Simulation summary

compound & symmetry & case & theory & calculated VBM–CBM gap [eV] & experiment \\
\hline
rock-salt RbI & #225 & at p = 3 GPa & GW (G₀W₀@PBE) & 6.21 & RbI (rocksalt, Fm-3m) at ambient pressure: band gap 6.1 eV \\
Pt2CoNiSi4 & Pm & at 12 GPa & PBE & 0.00 & - \\
PbIn & #221 & in the LiPb lattice & r2SCAN & 0.00 & unstrained PbIn (phase not stated): band gap 0 eV (a metal, no gap) \\
vacancy-ordered double perovskite SnCs$_2$Cl$_6$ & - & biaxially strained by +2.4% in the (001) plane & WC & 2.67 & unstrained SnCs2Cl6 (vacancy-ordered double perovskite, Fm-3m): band gap 3.9 eV \\
Ta$_2$La$_2$O$_9$ & #12 & - & vdW-DF2 & 0.00 & - \\
GaBAsP & R3m & +0.75% uniaxial strain along [1-100] & LDA & 0.59 & - \\
SbAlPAs & #25 & at p = 1 GPa & revTPSS & 0.00 & - \\
InCsSeTe & #25 & - & PBE0 & 1.43 & - \\